First-principles data

| Crystal | Space group | System | experimental value | Functional | Remark | Result |
|---|---|---|---|---|---|---|
| Al2SeS | P-6m2 | -1.2% biaxial strain in the (0001) plane | - | r2SCAN+D3(BJ) | - | calculated smallest direct gap 2.739 eV |
| AgGaO2 | P3m1 | - | AgGaO2 (Pna21): volume 13.59 Å³/atom (293 K, diffraction) | DFT-PBEsol | - | volume 13.2 Å³ per atom |
| VGe2Sb | R3m | - | - | DFT-PBE | doubtful: it includes the strain energy of another functional's geometry | formation energy 0.21 eV per atom |
| WMo3N4 | C2/m | - | - | DFT (r2SCAN) | - | lattice constant a 12.40 Å; lattice constant b 2.854 Å; lattice constant c 4.951 Å; density 10.89 g/cm³; mean distance to the nearest neighbour 2.161 Å; β of the conventional cell 113.3 ° |
| NaYF4 | R-3m | +1% uniaxial strain along [0001] | - | PET-MAD-S 1.6 (machine-learned potential) | - | energy relative to the unstrained cell 0.277 meV/atom; uniaxial stress, positive in tension 0.641 GPa |
| WC-type NbN | P-6m2 | - | - | DFT (r2SCAN) | doubtful: it includes the strain energy of another functional's geometry | energy relative to the rocksalt structure -261.1 meV/atom |
| CO2 | Ima2 | -2% biaxial strain in the (010) plane | - | DFT-PBEsol | - | calculated smallest direct gap 7.387 eV |
| Zr5Al2C3 | R-3m | -3% uniaxial strain along [11-20] | - | DFT (r2SCAN) | - | density of states within about 0.2 eV of the Fermi level 0.286 states/eV per atom; energy relative to the unstrained cell 13.83 meV/atom; uniaxial stress, positive in tension -8.945 GPa |
| Mg3Zn5O8 | Pm | Pm order with 42% unlike pairs | - | HSE06@PBE | - | calculated band gap 3.40 eV |
| MgZnO2 | R-3m | +1.2% uniaxial strain along [0001] | - | PBE+D3 | - | mean electron effective mass 0.26 electron masses |
| FeAuNi2 | R-3m | - | - | DFT-PBEsol | - | Drude plasma energy (along c) 5.240 eV; resistivity times mean free path, ρλ (mean over directions) 6.926 10⁻¹⁶ Ω m²; resistivity times mean free path, ρλ (in the basal plane) 5.734 10⁻¹⁶ Ω m²; resistivity times mean free path, ρλ (along c) 11.85 10⁻¹⁶ Ω m² |
| Sc4Ni3O6F6 | I-43m | - | - | PBE+U | - | largest spin moment on one atom 1.810 μB |
| InGaTe2 | I222 | +0.8% biaxial strain in the (001) plane | - | MACE-MPA-0 (machine-learned potential) | - | energy relative to the unstrained cell 0.580 meV/atom; mean in-plane stress, positive in tension 0.370 GPa |
| IrSn4 | Ccce | -0.75% biaxial strain in the (001) plane | unstrained IrSn4 (I41/acd): band gap 0 eV (a metal, no gap) | revPBE | - | calculated band gap 0.00 eV |
| Sr2Cl2BrI | R3m | - | - | GLLB-SC | - | mean electron effective mass 0.38 electron masses |
| B6N5As | P-6m2 | - | - | r2SCAN+D3(BJ) | - | volume 10.6 Å³ per atom |
| 2H-SiC | - | started as wurtzite | - | SCAN | - | energy relative to the P63mc structure 4.64 meV/atom |
| TaNbMo2Al12 | Pmmm | - | - | revTPSS | doubtful: it includes the strain energy of another functional's geometry | formation energy -0.33 eV per atom |
| NaLuS2 | R-3m | +4.5% uniaxial strain along [1-100], other dimensions held | - | DFT-PBEsol | - | energy relative to the unstrained cell 14.21 meV/atom; uniaxial stress, positive in tension 4.756 GPa |
| HfSiC2 | P63mc | on the lattice of TiSiC2 | - | DFT-PBEsol | doubtful | static dielectric constant 17.1 |
| BaInAlO4 | R3m | - | - | MACE-MPA-0 (machine-learned potential) | - | volume 14.7 Å³ per atom |
| Zr4Se5S3 | Cm | - | - | r2SCAN+D3(BJ) | - | volume 24.4 Å³ per atom |
| α-Mg3Sb2 | - | -2.25% biaxial strain in the (0001) plane | unstrained Mg3Sb2 (P-3m1): volume 26.18 Å³/atom (diffraction) | DFT (LDA) | - | volume 24.3 Å³ per atom |
| LiO3Cl | Pnma | - | - | PBE0@PBE | - | calculated band gap 7.39 eV |
| CrNbS2Se2 | P2/m | - | - | rev-vdW-DF2 | - | shortest distance from Se to its first shell of neighbours 2.510 Å; longest distance from Se to its first shell of neighbours 2.598 Å |
| ZnCdSi2O6 | Cm | - | - | DFT-PBEsol | doubtful | hole mass (harmonic mean over directions) 0.875 m_e |
| Y2Sc2InN5 | Cm | - | - | DFT-PBEsol | - | volume 12.7 Å³ per atom |
| Bi2Te3 | - | 2D slab | - | PBE+D4 | - | electron affinity 4.31 eV |
| B2 TiRu | Pm-3m | at 4.5 GPa | TiRu (Pm-3m) at ambient pressure: volume 14.47 Å³/atom (diffraction) | DFT (LDA) | - | volume 13.6 Å³ per atom |
| CoAg | P-6m2 | - | - | DFT-PBE | - | density of states within about 0.2 eV of the Fermi level 0.983 states/eV per atom; mean Fermi velocity 3.472 10⁵ m/s; spin polarisation near the Fermi level -69.45 %; largest spin moment on one atom 1.787 μB |
| WSiC2 | P3m1 | P3m1 order with 12% unlike pairs | - | DFT-PBEsol | - | formation energy 0.19 eV per atom |
| InPO4 | I41/amd | - | - | DFT-PBEsol | - | hole mass (harmonic mean over directions) 3.809 m_e; shear modulus (Hill average) 62.01 GPa; Young's modulus (Hill average) 163.5 GPa; elastic constant C11 237.6 GPa; elastic constant C12 39.83 GPa |